Calculated properties

HSE06 predicts that TiNbMoCu intermetallic (space group F-43m) (+0.5% isotropic strain within the (001) plane) has a cell volume per atom of 15.5 Å3/atom.

MACE-MPA-0 (machine-learned potential) gives BaZn2Bi2 (space group Fmmm) a cell volume per atom of 29.1 Å3/atom.

r²SCAN+D3(BJ)-ATM predicts that Ta2Nb2Mo3Pt (space group Pmmm) has a cell volume per atom of 16.5 Å3/atom.

r²SCAN+SOC predicts that Nb3Ti4Mo intermetallic (space group P4/mmm) has a cell volume per atom of 17.0 Å3/atom.

r2SCAN gives MnO (space group Cmc21) (-1% biaxial strain in the (001) plane) a cell volume per atom of 12.7 Å3/atom. When unstrained MnO (Fm-3m) is measured, the volume is 10.98 Å³/atom (diffraction).

PBEsol predicts that In3GaN4 (space group R3m) has a cell volume per atom of 14.5 Å3/atom.

HSE06 predicts that the hafnium titanium aluminum boride HfTi2AlB (space group P4/mmm) has a cell volume per atom of 16.4 Å3/atom.

HSE06 predicts that TiTaNbIr (space group F-43m) (-1% biaxial strain in the (001) plane) has a cell volume per atom of 15.8 Å3/atom.

BEEF-vdW gives Ti2SSeTe2 (space group Pm) a cell volume per atom of 25.8 Å3/atom.

LDA gives Td-WSe2 (space group Pmn21) a cell volume per atom of 20.1 Å3/atom. As measured, WSe2 (P63/mmc) has a volume of 20.15 Å³/atom (diffraction).

LDA gives ZrPtPdMg intermetallic (space group F-43m) a cell volume per atom of 16.5 Å3/atom.

r2SCAN predicts that Al3Ga2InAs4Sb2 (space group Cm) (uniaxially strained by +1.5% along [100]) has a cell volume per atom of 26.0 Å3/atom.

r2SCAN gives Mg3CaAsSe2Cl (space group Immm) a cell volume per atom of 22.3 Å3/atom.

r2SCAN predicts that the tantalum germanide TaGe (space group P-6m2) has a cell volume per atom of 16.8 Å3/atom.

vdW-DF-C09 gives the cadmium zinc selenide CdZn2Se3 (space group Imm2) (under 2 GPa) a cell volume per atom of 24.0 Å3/atom.

PET-OMAD-S (machine-learned potential) gives Sc2HfGaC (space group P4/mmm) a cell volume per atom of 17.2 Å3/atom.

Stillinger-Weber (force field) gives Cd7Se5Te2 (space group R3m) a cell volume per atom of 29.4 Å3/atom.

r2SCAN gives MgZn3O4 (space group Cmmm) a cell volume per atom of 9.7 Å3/atom.

PET-OMat-S (machine-learned potential) gives Pd2In3 intermetallic (space group P-3m1) a cell volume per atom of 20.8 Å3/atom.

PET-MAD-S 1.6+D3(BJ) (machine-learned potential) predicts that CdAg2GeSe3S (space group Cm) has a cell volume per atom of 25.0 Å3/atom.

vdW-DF2 gives barium thioaluminate (BaAl2S4) (space group Cccm) a cell volume per atom of 27.7 Å3/atom.

PBEsol gives the magnesium cadmium sulfide Mg2Cd3S5 (space group R-3m) a cell volume per atom of 18.8 Å3/atom.

r²SCAN+SOC gives YZr3Al8 intermetallic (space group R3m) a cell volume per atom of 18.2 Å3/atom.

r²SCAN+rVV10 gives Ni4Zn3Al intermetallic (space group I4/mmm) (under 2.5 GPa) a cell volume per atom of 11.3 Å3/atom.

r2SCAN predicts that delafossite copper aluminum oxide (space group R-3m) (+1% isotropic strain within the (10-10) plane) has a cell volume per atom of 10.0 Å3/atom. As measured, unstrained CuAlO2 (R-3m) has a volume of 10.04 Å³/atom (diffraction).

MS1 gives InBNP (space group P3m1) (at 10 GPa) a cell volume per atom of 13.0 Å3/atom.

PET-OMAD-S+D3(BJ) (machine-learned potential) gives kesterite Cu2ZnGeS4 (space group I-4) (+3% biaxial strain in the (100) plane) a cell volume per atom of 17.9 Å3/atom.

LDA predicts that Sc2SbAsSe6 (space group Pm) has a cell volume per atom of 24.3 Å3/atom.

PBEsol+D3(BJ) predicts that zinc blende mercury selenide (space group F-43m) (uniaxially strained by -0.5% along [111]) has a cell volume per atom of 28.1 Å3/atom. Measurements on unstrained HgSe (F-43m) find a volume of 28.15 Å³/atom (diffraction).

HSE06 predicts that In2CuAsSe2 (space group I-4m2) (-1.5% isotropic strain within the (001) plane) has a cell volume per atom of 25.7 Å3/atom.

r2SCAN predicts that Ge2N2O (space group Cmc21) has a cell volume per atom of 13.8 Å3/atom. Experiment gives it a volume of 13.68 Å³/atom (diffraction).

r2SCAN predicts that the lithium lead iodide Li2PbI4 (space group C2/m) has a cell volume per atom of 38.4 Å3/atom.